Ni6GaGe [P4/mmm], superlattice, 2/2 stacking by CHGNet 0.3.0 (machine-learned potential) → cell volume per atom 11.4 Å³/atom
anatase hafnium dioxide by PET-MAD-S 1.6 (machine-learned potential) → cell volume per atom 14.0 Å³/atom [experiment: HfO2 (P21/c): volume = 11.53 Å³/atom (diffraction)]
ordered Cs0.5Na0.5Au [P4/mmm] by r²SCAN → cell volume per atom 29.3 Å³/atom
Al3Ga3As2Sb4 [Pc], 2 + 2 superlattice by GGA-PBE → cell volume per atom 28.0 Å³/atom
ZrTiN2 [P-6m2], 1 + 1 superlattice by RPBE → cell volume per atom 11.0 Å³/atom
Ga2Al2SiCO2 [P3m1], superlattice, 2/2 stacking by GGA-PBEsol → cell volume per atom 13.7 Å³/atom
PdBrCl [R3m], superlattice, 1/1 stacking by vdW-DF-cx → cell volume per atom 21.7 Å³/atom
Sc2AlN3 [I4/mmm] by GGA-PBEsol → cell volume per atom 10.4 Å³/atom
ordered Sn0.5Ge0.5S0.25Se0.25Te0.5 [Pm], superlattice, 2/2 stacking by LDA → cell volume per atom 25.7 Å³/atom
ordered TiPtSi0.5Ge0.5 [P-4m2], superlattice, 2/2 stacking by LDA → cell volume per atom 16.7 Å³/atom
FeW [Pm-3m], 1 + 1 superlattice by PET-OMat-S (machine-learned potential) → cell volume per atom 13.6 Å³/atom
ordered PdSn0.5Ge0.5 [Pmn21] by PET-OMat-S (machine-learned potential) → cell volume per atom 18.2 Å³/atom